{"formula": "TaTi3C2Si2", "sg": "Pmm2", "case": "at 6 GPa", "xc": "DFT (PBEsol)", "mean atomic volume [Å³/atom]": 13}
{"formula": "Ruddlesden-Popper Sr2TiO4", "sg": "I4/mmm", "xc": "DFT (PBEsol)", "mean atomic volume [Å³/atom]": 13, "experiment": "volume 13.58 Å³/atom (diffraction)"}
{"formula": "Cs4NiO4", "sg": "C2/m", "xc": "PET-OMat-S (machine-learned potential)", "remark": "doubtful: it relaxed to a cell whose proportions differ from the given one's by over 8%", "mean atomic volume [Å³/atom]": 26}
{"formula": "SrVMnP2", "sg": "I-4m2", "xc": "DFT (PBEsol)", "remark": "doubtful", "mean atomic volume [Å³/atom]": 17}
{"formula": "Mo1 Pd1 Ti1 Zr1", "sg": "#99", "xc": "DFT (r2SCAN)", "mean atomic volume [Å³/atom]": 17}
{"formula": "Nb6 Ti2 Zr1", "sg": "#12", "xc": "DFT (r2SCAN)", "mean atomic volume [Å³/atom]": 18}
{"formula": "ordered Mg0.5Cd0.5S", "sg": "#156", "case": "under biaxial strain of -1% in the (10-10) plane", "xc": "DFT (r2SCAN)", "mean atomic volume [Å³/atom]": 24}
{"formula": "Bi2 Hg1 Sn1", "sg": "#225", "xc": "DFT (PBEsol)", "mean atomic volume [Å³/atom]": 28}